Computed values

Calculations on a two-dimensional crystal of gallium(II) sulfide (+1.6% uniaxial strain in its plane, at right angles to a shortest lattice vector) with HSE06@PBE yield an electron affinity of 3.6 eV.

With PBE, we obtain for cubic GaLi$_3$ (space group Fm$\bar{3}$m) a volume of 16 Å³ per atom.

In the lab, unstrained AgNbO3 (Pbcm) shows a volume of 12.15 Å³/atom (292 K, diffraction). With PET-OMAD-S (machine-learned potential), we obtain for orthorhombic silver niobate (space group Cmcm) (+0.5% uniaxial strain along [001]) a volume of 12 Å³ per atom.

With PBE+D3(BJ), we obtain for rhombohedral Sb$_2$Se$_2$Te (space group R$\bar{3}$m) (+3% biaxial strain in the (0001) plane) a lowest optical phonon at the zone centre (negative if imaginary) of 55.22 cm⁻¹.

With RPBE, we obtain for CsAlSiO4 (space group Pna21) (remark: doubtful: it includes the strain energy of another functional's geometry) a formation energy of -2.6 eV per atom.

Calculations on AuCu3-type lanthanum tristannide (+2.25% uniaxial strain along [001]) with PBE yield an energy relative to the unstrained cell of 1.690 meV/atom and a uniaxial stress, positive in tension of 0.956 GPa.

With PBEsol, we obtain for Ba3Sn2As4 (space group P21/c) an electron effective mass of 0.54 electron masses.

Calculations on trigonal Pt$_2$Co$_3$Fe (space group P3m1) with r2SCAN yield a magnetic moment of 1.5 μB per atom.

Calculations on monoclinic ordered GeS$_{0.375}$Se$_{0.375}$Te$_{0.25}$ (space group Pm) with LDA yield an electron effective mass of 0.25 electron masses.

Calculations on hexagonal Co$_6$NbMo (space group P$\bar{6}$m2) with PBEsol yield a volume of 11 Å³ per atom.

With AM05, we obtain for orthorhombic CdYTlN$_2$ (space group Pmm2) a density of states within about 0.2 eV of the Fermi level of 0.042 states/eV per atom.

With r2SCAN, we obtain for a two-dimensional crystal of CoZn$_3$Br$_8$ an electron affinity of 5.3 eV.

With r2SCAN+SOC, we obtain for tetragonal SiWO$_5$ (space group I4mm) (at 9 GPa) a volume of 14 Å³ per atom.

Calculations on trigonal scandium iodide (space group P$\bar{3}$1m) with PET-OMAD-S+D3(BJ) (machine-learned potential) yield an elastic constant C44 of 9.24 GPa and a Poisson's ratio (Hill average) of 0.221.

Calculations on orthorhombic SnCa$_2$S$_4$ (space group Ama2) with PET-MAD-S 1.6 (machine-learned potential) yield a volume of 25 Å³ per atom.

With PBE, we obtain for orthorhombic ordered Mo$_{0.5}$W$_{0.5}$ (space group Cmmm) a density of 14.55 g/cm³, a mean distance to the nearest neighbour of 2.748 Å, a lattice constant a of 3.169 Å, a lattice constant b of 4.490 Å, a lattice constant c of 4.489 Å and a mean distance from the Mo site to its 8 nearest neighbours of 2.748 Å.

Calculations on tetragonal FeLaSi (space group P4/nmm) (-4.5% uniaxial strain along [001]) with SevenNet-0 (machine-learned potential) (remark: without LO-TO splitting) yield a highest zone-center phonon of 380 cm⁻¹.

Calculations on rhombohedral Bi$_2$SnPb (space group R3m) with LDA yield a volume of 31 Å³ per atom.

When unstrained AlN (hexagonal, P63mc) is measured, a = 3.11, c = 4.979 Å. When unstrained AlN (wurtzite, P63mc) is measured, the density is 3.27 g/cm³ (ceramic). Calculations on wurtzite aluminum nitride (-0.5% biaxial strain in the (10-10) plane) with PBE yield a lattice constant c of 4.991 Å, a density of 3.224 g/cm³, a mean distance to the nearest neighbour of 1.897 Å, a shortest distance from Al to its first shell of neighbours of 1.897 Å, a longest distance from Al to its first shell of neighbours of 1.908 Å and a strain normal to the (10-10) plane of 0.303 %.

Calculations on monoclinic MnCdO$_2$ (space group C2/m) (+1.6% uniaxial strain along [100]) with PBE yield a largest spin moment on one atom of 4.341 μB, an energy relative to the unstrained cell of 0.826 meV/atom and a uniaxial stress, positive in tension of 1.137 GPa.

With PET-MAD-S 1.6 (machine-learned potential), we obtain for tetragonal PbZnPdRu (space group P4mm) a lowest optical phonon at the zone centre (negative if imaginary) of 80.12 cm⁻¹.

With PBE, we obtain for rhombohedral ordered CoZr$_{0.5}$Ti$_{0.5}$O$_3$ (space group R3) a formation energy of -2.2 eV per atom.

With PBEsol, we obtain for orthorhombic ordered Mo$_{0.5}$W$_{0.5}$O$_3$ (space group Amm2) an electron effective mass of 0.42 electron masses.

With SevenNet-0 (machine-learned potential), we obtain for cubic Rb$_2$TeBrF$_6$ (space group Fm$\bar{3}$m) an elastic constant C11 of 35.16 GPa, an elastic constant C12 of 6.57 GPa and an elastic constant C44 of -2.23 GPa.